- Sc3MgZn8 (space group R3m): r²SCAN enthalpy of formation -0.34 eV/atom
- titanium monotelluride (space group P-6m2, #187): r²SCAN enthalpy of formation -0.71 eV/atom
- RuTaLiSi (space group F-43m, #216): r²SCAN enthalpy of formation -0.54 eV/atom
- AmCs2Br6 (space group P-3m1, #164): r2SCAN+rVV10 enthalpy of formation -1.78 eV/atom
- CeLiF4 (space group I41/a, #88): r2SCAN+U enthalpy of formation -4.01 eV/atom
- C14H10CuO4 (space group P21/c): r2SCAN+rVV10 enthalpy of formation -0.19 eV/atom
- PuNaK2Cl6 (space group P21/c, #14): r2SCAN+U enthalpy of formation -2.32 eV/atom
- Bi3NdO4Br4 (space group Amm2, #38): r2SCAN+rVV10 enthalpy of formation -1.78 eV/atom
- AgBiSnSe4 (space group Imma): r2SCAN+rVV10 enthalpy of formation -0.34 eV/atom
- MnGdRbSe3 (space group Cmcm, #63): r2SCAN+rVV10 enthalpy of formation -1.65 eV/atom
- silver gallium oxide (space group I-42d, #122): r²SCAN enthalpy of formation -1.33 eV/atom
- cubic Laves phase Mo2Zr: r²SCAN enthalpy of formation -0.13 eV/atom [measured: formation enthalpy = -17.4 kJ/mol (powder, high-temperature direct synthesis calorimetry)]
- InRhY (space group P-62m, #189): r²SCAN enthalpy of formation -0.83 eV/atom
- Sn3Cs2Sb2S10 (space group P21/c, #14): r2SCAN+rVV10 enthalpy of formation -0.71 eV/atom
- NbSeBr3 (space group P2/c, #13): r2SCAN+rVV10 enthalpy of formation -0.99 eV/atom
- GaCoHf4 (space group I422, #97): r²SCAN enthalpy of formation -0.28 eV/atom